DFT results

BiSbTe3 [R3m], at 2 GPa | rev-vdW-DF2 (remark: doubtful: the k-mesh, or the interpolation on it, may be too coarse) | density of electronic states g(E) within roughly 0.2 eV on either side of the Fermi level 0.462 states/eV per atom
ScCu$_{2}$InO$_{4}$ [C2/m] | rSCAN (remark: doubtful: it includes the strain energy of another functional's geometry) | formation energy per atom -1.94 eV atom⁻¹
AlBN$_{2}$ [P$\bar{4}$m2], (110)-plane biaxial strain: -1% | RPBE+D3 | average electron effective mass 0.42 m_0
LiLaCdP$_{2}$ [Pmmm] | GGA-PBEsol | distance from Cd to its farthest first-shell neighbor 2.852 angstrom
PbTiO2Se [P4mm] | RPBE (remark: doubtful) | directionally averaged hole effective mass (harmonic mean) 0.680 m_0
Mn$_{2}$FeCo [P4mm], (110)-plane biaxial strain: -1.5% | GGA-PBE | atomic volume 11.2 Å³/atom
Cu3Al5 [Pm], -1.2% biaxial strain in the (001) plane | GGA-PBE | cell parameter a 4.524 angstrom | unit cell dimension b 2.760 angstrom | unit-cell edge length c 9.322 angstrom | calculated density 4.722 g/cm3 | average nearest-neighbor distance 2.621 angstrom | shortest bond length from Al to its first coordination sphere 2.575 angstrom
zinc-blende BP [F-43m] | GGA-PBE | atomic volume 11.7 Å³/atom [experimental value: volume 11.68 Å³/atom (diffraction)]
ZrSiN$_{2}$O [Cc] | GGA-PBEsol | atomic volume 15.3 Å³/atom
CsCNS [Pnma] | HSE06@PBE | calculated E$_{gap}$ 5.39 eV
LiFePO4 [R-3] | GGA-PBE (remark: not the ground state) | cell parameter a 4.920 angstrom | unit-cell edge length c 23.59 angstrom | calculated density 3.177 g/cm3 | average nearest-neighbor distance 1.669 angstrom | shortest bond length from Li to its first coordination sphere 1.829 angstrom | distance from Li to its farthest first-shell neighbor 1.829 angstrom [experimental value: LiFePO4 (olivine, Pnma): density 3.6 g/cm³ (theoretical density)]
galena (lead sulphide) [Fm$\bar{3}$m] | revPBE | atomic volume 28.2 Å³/atom [experimental value: volume 25.86 Å³/atom (120 K, diffraction)]
tetragonal tungsten silicide | GGA-PBEsol | atomic volume 13.4 Å³/atom [experimental value: volume 13.48 Å³/atom (diffraction)]
MgScS$_{2}$I [I$\bar{4}$m2] | GGA-PBEsol | minimum optical phonon frequency ω$_{min}$ at the Γ point (imaginary modes negative) 49.33 cm-1 | mean clamped-ion dielectric constant 5.589 | long-wavelength index of refraction (isotropic average) 2.364 | Δn (n$_{e}$ − n$_{o}$) -0.115
disilicon dinitride oxide [Cmc2$_{1}$], (001) biaxial strain, ε$_{∥}$ = +1%, ε$_{⊥}$ = 0 | GGA-PBE | directionally averaged hole effective mass (harmonic mean) 2.081 m_0 | ΔE vs. the undeformed cell 2.688 meV/atom | ⟨σ$_{∥}$⟩ (tension positive) 3.654 GPa
CsCl-type thallous iodide [Pm$\bar{3}$m] | GGA-PBEsol (remark: without LO-TO splitting) | highest-frequency Γ mode without LO–TO splitting 33 cm-1 [experimental value: zone-centre TO phonon 52 cm⁻¹ (CsCl type)]
ordered Sn$_{0.5}$Ge$_{0.5}$Se [R$\bar{3}$m], [11$\bar{2}$0]–[1$\bar{1}$00] shear strain: +5.4% | rVV10 | calculated E$_{gap}$ 0.00 eV
SbMnO3 [I4mm] | rev-vdW-DF2 | maximum local spin moment 3.273 Bohr magnetons
AgS [I41/acd] | GGA-PBEsol | calculated density 6.278 g/cm3 | average nearest-neighbor distance 2.436 angstrom | cell parameter a 7.712 angstrom | unit-cell edge length c 9.956 angstrom | ⟨d$_{NN}$⟩ (S site, 3-fold coordination) 2.467 angstrom
orthorhombic calcium metagermanate perovskite | LDA | calculated direct gap E$_{g}$,dir 2.254 eV
CoAgCu$_{4}$ [R$\bar{3}$m] | GGA-PBEsol | density of electronic states g(E) within roughly 0.2 eV on either side of the Fermi level 0.953 states/eV per atom | spin polarisation of the electronic states near the Fermi level -63.98 % | maximum local spin moment 1.467 Bohr magnetons
ZrCuSiAs [P4/nmm], -1% biaxial strain in the (001) plane | GGA-PBEsol | density of electronic states g(E) within roughly 0.2 eV on either side of the Fermi level 0.183 states/eV per atom | ΔE vs. the undeformed cell 2.790 meV/atom | ⟨σ$_{∥}$⟩ (tension positive) -2.720 GPa
Ga4Al2P5As [Pmm2] | r²SCAN | directionally averaged hole effective mass (harmonic mean) 0.259 m_0
Pd$_{3}$Ga$_{2}$Sn$_{2}$ [Cm], in the Ni$_{3}$Ga$_{2}$Sn$_{2}$ lattice | LDA | density of electronic states g(E) within roughly 0.2 eV on either side of the Fermi level 0.376 states/eV per atom